Calculated properties

Compound, Space group, Case, experimental value, Functional, Remark, Calculated band-gap energy [eV]
As4 B3 Ga3 Sb2, "P3m1, #156", -2.4% (0001) biaxial strain, -, GAM, -, 0.00
Al5 As1 P2 Sb2, "Cm, #8", -, -, HSE, -, 1.71
C3 Ge2 Si4 Sn1, "Imm2, #44", +0.5% (100) biaxial strain, -, rev-vdW-DF2, -, 0.00
ilmenite-type ZnSnO3, R-3, +2.25% shear strain between [11-20] and [0001], "unstrained ZnSnO3 (R-3): optical gap = 3.7 eV (at an unstated temperature, by optical absorption)", B3LYP, -, 3.58
Cu1 Ga1 Mn1 S3, "P1, #1", 90° spiral magnetic order, -, HSE, -, 1.77
S2 Se6 Ti1 Zr3, "C2/m, #12", -, -, HSE06+D3(BJ), -, 0.76
Al1 C1 Co1 Fe2, "P4/mmm, #123", at p = 1.5 GPa, -, PBEsol+DMFT, -, 0.00
strontium dioxide, "I4/mmm, #139", -, -, DD-RSH-CAM, -, 6.64
ordered InP0.2As0.8, "I-4, #82", at p = 3 GPa, -, HSE, -, 0.84
MgLa2CrO6, R-3, -0.8% biaxial strain in the (0001) plane, -, WC, -, 0.00
Al4 Ti2 Y1, "I4/mmm, #139", -, -, r²SCAN, -, 0.00
C1 In2 N2 O2, "P63/mmc, #194", -, -, evGW@r2SCAN, -, 3.71
zirconium dodecaboride, "Fm-3m, #225", +1.2% (111) biaxial strain, "unstrained ZrB12 (Fm-3m): band gap = 0 eV (a metal, no gap)", DFT-LDA, -, 0.00
Cr2 Mn1 Se6 Si1, "R3, #146", -2% (0001) biaxial strain, -, HSE, -, 0.68
BeHg4Te5, I-4, +1.6% biaxial strain in the (001) plane, -, GGA-PBEsol, -, 0.00
YAu2Cu3O6, C2/m, -, -, HSE, -, 1.47
Ni10SeS7, P1, -, -, r²SCAN, -, 0.00
ordered In0.625Ga0.375S, "P3m1, #156", -, -, rev-vdW-DF2, -, 0.78
Co3 Mo1 Ni3 Ta1, "Amm2, #38", -, -, GGA-PBEsol, -, 0.00
ordered TiSe1.5Te0.5, "P-6m2, #187", cell parameters taken from Mo2Se3Te, -, HSE06+D3(BJ), -, 0.00
Cd2Zn2S3Te, R3m, -, -, r²SCAN, doubtful: the gap is so narrow that the bands may be crossed or inverted, 0.07
Mg4 Pd3 Pt3 Ta2, "P4/mmm, #123", -, -, vdW-DF-C09, -, 0.00
Ag1 Br12 Sb2, "P-1, #2", -1.2% (001) biaxial strain, -, HISS, -, 0.00
Ag1 Au3 In2 Sn3, "P3m1, #156", shear strain of +4.5% between the [11-20] and [0001] directions, -, HSE, -, 0.00